Computed values

formula & symmetry & system & theory & remark & result & expt. \\
\hline
Al4Se3S & P3m1 & - & LDA & - & bulk modulus 34 GPa & - \\
Ge3Si2 & R-3m & -1.2% biaxial strain in the (0001) plane & GFN1-xTB (tight binding) & - & energy relative to the unstrained cell 3.401 meV/atom; mean in-plane stress, positive in tension -1.981 GPa & - \\
hexagonal TaPbSe$_2$ & P-6m2 & under an applied pressure of 4 GPa & PBEsol & - & lattice constant a 3.361 Å; lattice constant c 9.219 Å; density 10.05 g/cm³; mean distance to the nearest neighbour 2.655 Å; shortest distance from Pb to its first shell of neighbours 2.940 Å; longest distance from Pb to its first shell of neighbours 2.940 Å & TaPbSe2 (P-6m2) at ambient pressure: a = 3.447, c = 9.353 Å (295 K, powder X-ray diffraction) \\
monoclinic ScAl$_5$N$_6$ & C2/m & uniaxially strained by +1% along [010] & mBJ & - & hole mass (harmonic mean over directions) 0.644 m_e & - \\
orthorhombic KLaTi$_2$O$_6$ & Amm2 & - & r²SCAN & without LO-TO splitting & top optical phonon 745 cm⁻¹ & - \\
trigonal ordered Ga$_{0.5}$Al$_{0.5}$N & P3m1 & (0001) biaxial strain, ε = +1% & PBEsol & - & computed smallest direct gap 2.649 eV & - \\
orthorhombic WGa$_2$B$_2$ & Imm2 & - & PBE & - & energy of formation 0.28 eV per atom & - \\
trigonal ordered W$_{0.5}$Mo$_{0.5}$S$_{0.5}$Se$_{1.5}$ & P3m1 & - & GW (G0W0 from LDA) & doubtful & computed smallest direct gap 1.678 eV & - \\
tetragonal Na$_4$Zn$_2$CS$_2$ & P4/mmm & - & PBE & - & energy of formation -0.03 eV per atom & - \\
tetragonal SrSnHf$_2$O$_6$ & P4/mmm & - & SevenNet-l3i5 (machine-learned potential) & - & shear modulus (Hill average) 79.92 GPa; Young's modulus (Hill average) 206.3 GPa; elastic constant C11 327.1 GPa; elastic constant C12 85.05 GPa; elastic constant C13 83.52 GPa; elastic constant C33 319.4 GPa & - \\
orthorhombic HfWO$_5$ & Pmn2$_1$ & uniaxially strained by -1% along [001] & r²SCAN & doubtful & hole mass (harmonic mean over directions) 1.777 m_e & - \\
tetragonal SnSi$_2$ & I4/mmm & - & PBE & - & density 4.915 g/cm³; mean distance to the nearest neighbour 2.683 Å; lattice constant a 3.377 Å; lattice constant c 10.36 Å; shortest distance from Sn to another atom 3.000 Å & - \\